At the DFT-r2SCAN level, trigonal tin vanadium oxide SnV2O6 (P-31m) shows a V/N of 10.4 A^3/atom. At the DFT-r2SCAN level, trigonal Zr2CS2 (P-3m1) shows a V/N of 19.2 A^3/atom. According to r2SCAN+rVV10, Ni3As2 (Cmcm) has a V/N of 12.9 A^3/atom. Experiment gives AlPO4 (P3121) a volume of 12.86 Å³/atom (diffraction). At the DFT-r2SCAN level, α-cristobalite AlPO4 shows a V/N of 14.7 A^3/atom. According to DFT-r2SCAN, triclinic scandium niobium oxide Sc2NbO5 (P1) has a V/N of 12.1 A^3/atom. At the DFT-r2SCAN level, rhombohedral calcium nickel iridium oxide Ca4NiIr3O14 (R-3m) shows a V/N of 11.8 A^3/atom. According to r2SCAN+rVV10, tetragonal Co-Pd-Bi compound Co2PdBi (I4/mmm) has a V/N of 15.4 A^3/atom. According to r2SCAN+rVV10, monoclinic Ir3BSb (P21/m) has a V/N of 14.7 A^3/atom. At the DFT-HSE06 level, orthorhombic niobium molybdenum oxide Nb2MoO6 (Pna21) shows a V/N of 11.6 A^3/atom. According to r2SCAN+rVV10, ZnCrTiSe3S (Cm) has a V/N of 20.2 A^3/atom. At the r2SCAN+rVV10 level, monoclinic copper cobalt gold selenide CuCoAuSe3 (C2/m) shows a V/N of 20.0 A^3/atom. At the r2SCAN+rVV10 level, monoclinic gold sulfide Au4S (Pm) shows a V/N of 19.7 A^3/atom. At the r2SCAN+U+rVV10 level, CoSn2O6 (P-3m1) shows a V/N of 11.9 A^3/atom. At the r2SCAN+rVV10 level, monoclinic ordered InAs0.8P0.2 (P21) shows a V/N of 27.6 A^3/atom. According to DFT-r2SCAN, trigonal manganese hafnium nitride MnHfN2 (P3m1) has a V/N of 12.3 A^3/atom. According to DFT-r2SCAN, monoclinic silver titanium niobium oxide AgTiNbO5 (C2/m) has a V/N of 13.6 A^3/atom.